Simulation summary

Compound  Space group  Case  observed  Method  Remark  Result
Cd2HgTe3  I-4m2  -  -  GGA-PBEsol  -  incompressibility 42 GPa
BiSb3Se2Te4  Imm2, No. 44  -  -  PET-MAD-S 1.6 (machine-learned potential)  without LO-TO splitting  highest phonon wavenumber at q = 0 (without LO–TO splitting) 153 cm^-1
VSeTe  P-3m1, No. 164  -  -  PBE+D3(BJ)  -  magnetization M 0.3 μB/atom
MnFePt3Ni3  P-4m2, No. 115  +3% biaxial strain parallel to (001)  -  GGA-PBE  -  a-axis lattice constant 3.861 Å; lattice constant c 7.303 Å; mass per unit volume 13.30 g/cm3; mean nearest-neighbour (NN) spacing 2.618 Å; shortest bond length from Mn to its first coordination sphere 2.729 Å; d_max from Mn to its first coordination shell 2.739 Å
Cd4SeSTe2  Pm, No. 6  -1.2% biaxial strain parallel to (001)  -  r²SCAN  -  volume per atom 31 Å³ per atom
Y2PCl3  P4/mmm, No. 123  -0.75% biaxial strain parallel to (100)  -  GGA-PBEsol  doubtful  density of states within about 0.2 eV of the Fermi energy 0.234 states/eV per atom
Al3PAs2  C2221  -  -  LDA  doubtful  CBM effective mass 0.32 m₀
Sr2Zr2SSe5  Amm2, No. 38  -  -  SevenNet-l3i5 (machine-learned potential)  without LO-TO splitting  highest phonon wavenumber at q = 0 (without LO–TO splitting) 345 cm^-1
alpha-Ti  P63/mmc, No. 194  -  -  LDA  -  density of states within about 0.2 eV of the Fermi energy 1.134 states/eV per atom
NiO  Fm-3m, No. 225  -  shear modulus = 84 GPa (298 K, fully dense), Young's modulus = 231.9 GPa (single crystal, 298 K), C11 = 334 GPa (read from graph), C12 = 125 GPa (298 K, ultrasonic)  GGA-PBE  doubtful  density of states within about 0.2 eV of the Fermi energy 0.946 states/eV per atom; average vF 4.121 10⁵ m/s; arithmetic mean of the Voigt and Reuss shear moduli 49.61 GPa; Hill-averaged Young's modulus 137.8 GPa; C11 292.8 GPa; C12 165.0 GPa
ScLuO3  P3m1, No. 156  +1.6% biaxial strain parallel to (0001)  -  LDA  -  volume per atom 11 Å³ per atom
SnO2  Fddd, No. 70  -  SnO2 (P42/mnm): volume = 11.92 Å³/atom (diffraction)  rigid-ion Morse (force field)  -  volume per atom 24 Å³ per atom
Rb2SnO2  P212121, No. 19  -  -  GGA-PBE  -  d_max from Sn to its first coordination shell 2.118 Å
TiNbSi4  F222, No. 22  -  -  GGA-PBEsol  -  ΔHf -0.7 eV per atom
HfTi3Si4  Pmc21, No. 26  -  -  r²SCAN  -  ΔHf -0.8 eV per atom
Mn3SnO  P-4m2, No. 115  -  -  LAK  -  magnetization M 0.0 μB/atom
cinnabar-type HgSe  -  -  HgSe (F-43m): Poisson's ratio = 0.361 (isotropic average of measured elastic constants); HgSe (zincblende, F-43m): Debye temperature = 151 K (from elastic constants, low-temperature limit)  PET-OMat-S (machine-learned potential)  -  C44 11.40 GPa; ν_VRH 0.215; isotropic aggregate VP 1.718 km/s; shear sound speed (polycrystalline) 1.035 km/s; θD from elastic constants 110.5 K
Cu2AsCl  P3m1, No. 156  +2% biaxial strain parallel to (0001)  -  revPBE  -  calculated energy band gap 0.0 eV
Mg2ZnS3  P3m1, No. 156  -  -  MACE-MPA-0 (machine-learned potential)  -  ΔHf -1.2 eV per atom
Si3N2P2  P21/m  on the lattice of Ge3N2P2  -  GGA-PBEsol  -  lowest optical phonon frequency at Γ (imaginary shown as negative) -66.24 cm^-1
InS  -  sheet  -  HSE06@PBE  -  VBM depth below vacuum 6.9 eV
NaCa2Ta3O10  P4/mmm, No. 123  -  -  r²SCAN  -  volume per atom 14 Å³ per atom
Rb2SrPbBr6  P21/c, No. 14  -3.6% [100] uniaxial strain, lateral dimensions fixed  -  LDA  -  CBM effective mass 0.37 m₀
Ruddlesden–Popper Sr3Co2O5Cl2  -  +1.5% [110] uniaxial strain  -  PBE+D3(BJ)  -  mean lateral strain ε_lat -0.388 %
MoVC2  Pmma, No. 51  -  -  PET-MAD-S 1.6 (machine-learned potential)  -  ΔHf -0.2 eV per atom
rutile-type ZrO2  -  +3.6% biaxial strain parallel to (001)  unstrained ZrO2 (monoclinic, P21/c): smallest direct gap = 5.3 eV (electron energy loss spectroscopy)  LDA  -  calculated minimum direct band gap 3.455 eV
rock-salt ZnO  Fm-3m  -1% uniaxial strain along [110]  unstrained ZnO (phase not stated): band gap = 3.4 eV (bulk, experimental value)  PBE0@PBE  -  calculated energy band gap 3.4 eV
TiSiO4  Cmmm  -  -  MS2  -  direction-averaged hole mass mh (harmonic mean) 1.826 m₀
Ga2TeSe  R3m, No. 160  -2.4% biaxial strain parallel to (0001)  -  LDA  -  volume per atom 26 Å³ per atom
Ge3ZrHf2O9  P4/mmm, No. 123  -  -  LDA  -  direction-averaged hole mass mh (harmonic mean) 1.605 m₀
PbZrO3  P4mm  -  PbZrO3 (Pbam): volume = 14.25 Å³/atom (300 K, diffraction)  r²SCAN  -  volume per atom 15 Å³ per atom
gamma-Si3N4  -  -  band gap = 5.05 eV  HSE06@PBE  -  calculated energy band gap 4.7 eV